Computed values

[PBE] magnesium germanium nitride [P3m1], -0.8% uniaxial strain along [0001]: volume = 12.3 Å³/atom
[LDA] beta-TaNO, +0.75% uniaxial strain along [100]: lattice constant a = 4.965 Å, lattice constant b = 4.993 Å, lattice constant c = 5.146 Å, density = 11.16 g/cm³, mean distance to the nearest neighbour = 2.016 Å, shortest distance from O to its first shell of neighbours = 2.004 Å [observed: TaNO (baddeleyite (monoclinic), P21/c): a = 4.967, b = 5.035, c = 5.183 Å (300 K, powder XRD, on the paper's own axes)]